Si₂C₃ (No. 119) (+1.8% shear strain between [110] and [001]) was studied in r²SCAN+D3(BJ), where its calculated band gap equals 1.49 eV.
Within DFT-PBEsol, InGaAlSb3 (Cm) (started as Cm (form 1)) is found to have a formation energy of -0.09 eV per atom.
SnSi2O6 (C2) (-1.5% biaxial strain in the (001) plane) was studied in DFT-PBEsol (remark: doubtful), where its hole mass (harmonic mean over directions) equals 3.158 m_e.
Sc₂GaAlO₆ (No. 187) (-1% biaxial strain in the (0001) plane) was studied in DFT (LDA), where its hole mass (harmonic mean over directions) equals 1.146 m_e, its energy relative to the unstrained cell equals 2.543 meV/atom and its mean in-plane stress, positive in tension equals -3.724 GPa.
Within PBE+D3(BJ), PdNiTe₄ (No. 10) is found to have a formation energy of -0.30 eV per atom.
InGaAl₂O₆ (No. 146) was studied in vdW-DF-cx, where its calculated smallest direct gap equals 3.442 eV.
Within PET-MAD-S 1.6 (machine-learned potential), MgHg3Zn2S6 (P3m1) is found to have a bulk modulus of 61 GPa.
rock-salt LuS (Fm-3m) was studied in PBE+D3, where its density of states within about 0.2 eV of the Fermi level equals 0.413 states/eV per atom and its mean Fermi velocity equals 9.492 10⁵ m/s.
niccolite (NiAs) (+2.25% uniaxial strain along [11-20]) was studied in DFT-PBE, where its volume equals 14.6 Å³ per atom. As measured, unstrained NiAs (P63/mmc) has a volume of 14.07 Å³/atom (diffraction).
Within DFT-PBE, LaCr₄Fe₅Ge₄ (No. 140) is found to have a volume of 14.1 Å³ per atom.
Within DFT-PBE, FeNi2TeO6 (R3) (+2% biaxial strain in the (0001) plane) (remark: not the ground state) is found to have a mean in-plane stress, positive in tension of 5.665 GPa.
Within DFT-PBE, a 2D form of GeSe₂ is found to have a work function of 5.64 eV.
Within DFT-PBE, Be₂CGe (No. 194) is found to have a density of states within about 0.2 eV of the Fermi level of 0.255 states/eV per atom.
TiTaAl₆ (No. 65) was studied in DFT (LDA), where its density of states within about 0.2 eV of the Fermi level equals 0.297 states/eV per atom.
Within DFT-PBEsol, Ti₂CN (No. 166) (+2% biaxial strain in the (0001) plane) is found to have a volume of 9.9 Å³ per atom.
Sb₂WO₆ (No. 41) was studied in DFT-PBEsol, where its volume equals 13.5 Å³ per atom. Experimentally, Sb2WO6 (P-1) has a volume of 14.04 Å³/atom (295 K, diffraction).